| Crystal | Method | Computed band gap [eV] | experimental value |
|---|---|---|---|
| α-Li₂O | GW (G0W0 from LDA) | 7.80 | optical gap 6.6 eV (optical absorption) |